Simulation summary

Compound & Space group & Case & Theory & Remark & Volume [Å³ per atom] & experiment \\
\hline
LaRbSeTe & R3m & - & r²SCAN & - & 37.7 & - \\
2-MnP$_4$ & P-1 & - & HSE & - & 14.3 & volume 14.61 Å³/atom (diffraction) \\
AuCaLaZn & F-43m & - & GGA-PBEsol & - & 24.3 & - \\
ordered Ga$_{0.4}$Al$_{0.6}$P$_{0.4}$Sb$_{0.6}$ & R3m & - & r²SCAN & - & 25.5 & - \\
ClLi & P6$_3$/mmc & - & r²SCAN & - & 19.6 & ClLi (Fm-3m): volume 17.00 Å³/atom (diffraction) \\
BiGeIn & Cm & - & PET-MAD-S 1.6 (machine-learned potential) & doubtful: it relaxed to a cell whose proportions differ from the given one's by over 8% & 26.5 & - \\
NiTe2 & Pnnm & - & optB86b-vdW & - & 22.6 & NiTe2 (P-3m1): volume 22.94 Å³/atom (diffraction) \\
CaO$_8$TeZr$_2$ & Cmmm & - & r²SCAN+rVV10 & - & 12.7 & - \\
BaMg2Ge2 & I4/mmm & - & HSE & - & 24.7 & volume 24.71 Å³/atom (diffraction) \\
BaClPtSr & P2$_1$/m & - & r²SCAN+SOC & - & 30.8 & - \\
Fe8Co2SnSi & I4/mmm & - & r²SCAN & - & 12.2 & - \\
ordered Zr$_{0.5}$Ti$_{0.5}$SiO$_4$ & C222 & - & GGA-PBEsol & - & 10.7 & - \\
SnSi2C & R3m & - & GGA-PBEsol & - & 17.9 & - \\
base-centered orthorhombic (BCO) NiTi & - & under biaxial strain of -1.5% in the (001) plane & LDA & - & 12.7 & unstrained NiTi (P21/m): volume 13.69 Å³/atom (diffraction) \\
CGaHfNb & P6$_3$mc & - & MACE-MPA-0 (machine-learned potential) & - & 15.6 & - \\
ordered GaP$_{0.25}$As$_{0.5}$Sb$_{0.25}$ & Pmm2 & - & PET-MAD-S 1.6 (machine-learned potential) & - & 23.5 & - \\